Computed values

Crystal & Space group & System & experiment & Functional & Remark & Result \\
\hline
HfZrS2Te2 & - & sheet & - & PBEsol0 & - & electron affinity (EA) 4.7 eV \\
hexagonal CrN(11-20) slab & P-6m2 & 6.7 Å film & - & r2SCAN+rVV10 & - & WF 4.6 eV \\
chalcopyrite-type P2SiZn & - & - & smallest direct gap 2.96 eV (chalcopyrite, 298 K, at Gamma) & GLLB-SC & - & computed minimum direct band gap 2.242 eV \\
cubic BaCl2(111) slab & - & 12.8 Å film & - & PET-MAD-S 1.6 (machine-learned potential) & - & surface energy γ 0.2 J m⁻² \\
monoclinic SiSn & Cm & - & - & DFT (r2SCAN) & - & average volume per atom 27 A^3/atom \\
chalcopyrite As2MgSi(110) slab & - & 6.3 Å film & bulk As2MgSi (I-42d): optical gap 1.83 eV (at an unstated temperature) & r2SCAN+rVV10 & - & computed E_g 0.6 eV \\
PbSb2O6-type CaO6Sb2(11-20) slab & P-31m & 5.3 Å film & - & DFT (r2SCAN) & - & electron affinity (EA) 5.3 eV \\
PtPdZn2 & Cmcm & (001) surface, 6.1 Å film & - & LDA+SOC & doubtful & DOS within ~0.2 eV of E_F 0.377 states/eV per atom \\
BiSbSTe2 & R3m & - & - & LDA+SOC & doubtful: the gap is so narrow that the bands may be inverted & direction-averaged hole mass m_h (harmonic mean) 0.114 m_0 \\
S3SeTaW & - & Br incorporated on the Se sublattice in a sheet, 16.7% Br & - & DFT (PBEsol) & - & distance between the outermost atomic planes 3.337 Å; average bond length at the dopant site (3 nearest neighbors) 2.626 Å; relative change in area per atom -0.100 % \\
BaHg & Pm-3m & (110) surface, 17.3 Å film & bulk BaHg (CsCl type, Pm-3m): band gap 0 eV (a metal, no gap) & PW91 & - & computed E_g 0.0 eV \\
orthorhombic HfO4Sn(100) slab & Cmmm & 13.4 Å film & - & HSE06@PBE & - & ionization energy 8.7 eV \\
FeSi-type RuSi(001) slab & P213 & 11.8 Å film & - & r2SCAN+D3(BJ)-ATM & - & surface energy γ 2.6 J m⁻² \\
tetragonal AlPt(110) slab & P4/mmm & 6.8 Å film & - & DFT (PBE) & - & nearest-neighbor distance averaged over all atoms 2.636 Å; geometric slab thickness excluding atomic radii 4.633 Å; minimum atomic pair distance r_min 2.584 Å \\
orthorhombic CMoN3Ti3 & Amm2 & Bi incorporated on the Mo sublattice, 1 in 4 & - & DFT (PBEsol) & - & a 3.027 Å; cell parameter along the b axis 6.106 Å; unit cell dimension c 8.619 Å; average bond length at the dopant site (6 nearest neighbors) 2.288 Å; relative change in mean atomic volume 4.124 % \\
C40 NbSi2(0001) slab & - & 8.8 Å film & - & revPBE & doubtful: it includes the strain energy of another functional's geometry & surface energy γ 2.1 J m⁻² \\